According to PET-OMAD-S (machine-learned potential), rock salt ZrC (#225) has an average volume per atom of 12.7 A^3/atom. Measurements on ZrC (Fm-3m) find a volume of 12.98 Å³/atom (298 K, diffraction).

According to LDA, SrLaIr (#156) has a calculated energy band gap of 0.00 eV.

According to optPBE-vdW, AgCuIn2SeSTe2 (P1) has a formation energy referenced to the C2 phases of AgCuIn2Se2Te2 and AgCuIn2S2Te2 of -1.093 meV per atom.

According to PET-MAD-S 1.6 (machine-learned potential), W5Mo (#123) (keeping the Nb5Mo lattice) has a lowest optical phonon frequency at Γ (imaginary shown as negative) of 70.76 cm^-1.

At the rVV10 level, NbPt2S5Se (#156) shows a near-Fermi-level density of states (DOS, window half-width ≈ 0.2 eV) of 0.294 states/eV per atom, a polycrystalline shear modulus in the Voigt-Reuss-Hill approximation of 30.35 GPa, a VRH-averaged elastic modulus E of 75.55 GPa, a stiffness matrix element C11 of 161.5 GPa, a stiffness matrix element C12 of 47.49 GPa and a stiffness matrix element C13 of 25.06 GPa.

According to PBEsol, Hg2SSe (#115) (keeping the Cd2SSe lattice) has a lowest optical phonon frequency at Γ (imaginary shown as negative) of 11.18 cm^-1.

At the PET-OMat-S (machine-learned potential) level, BaCaZnBi2 (Cmc21) (remark: without LO-TO splitting) shows a top zone-centre optical mode of 201 cm^-1.

At the r2SCAN level, Au2ZnSnTe4 (I-4) shows a density of 7.174 g/cc, a mean distance to the closest neighbouring atom of 2.697 Å, an a of 6.338 Å, a lattice parameter c of 12.54 Å and an average nearest-neighbor distance at the 4-coordinate Sn site of 2.816 Å.

According to r2SCAN, Ta3RuN4 (#164) (keeping the Mo3RuN4 lattice) has an ab-plane electron-phonon resistivity at 300 K of 45.84 μΩ cm, a ρ_c (phonon-limited, 300 K) of 289.7 μΩ cm, an electron-phonon interaction constant lambda of 1.480 and a conduction-electron mean free path at 300 K of 3.127 nm.

According to r2SCAN, Cu2Ga2STe3 (#5) (-1% isotropic strain within the (001) plane) (remark: without LO-TO splitting) has a top zone-centre optical mode of 309 cm^-1.

According to LDA, Ba6Te2S3Se (C2) has an average volume per atom of 34.7 A^3/atom.

At the MS-PBEl level, Ni6In2C (#225) shows a formation energy per atom of -0.07 eV atom⁻¹.

According to TM, La5Ga (#65) has a near-Fermi-level density of states (DOS, window half-width ≈ 0.2 eV) of 1.290 states/eV per atom.

At the HSE06 level, Rb5CuSbAs (#160) shows a calculated energy band gap of 1.14 eV.

According to DD-r2SCANH, NaGaSiO4 (#82) has a calculated minimum direct band gap of 8.569 eV.

According to PBEsol, In4Sb3P (#8) (uniaxial strain ε = +1% along [001]) has a strain energy E_s of 0.528 meV per atom and a uniaxial tensile stress (negative in compression) of 0.565 GPa.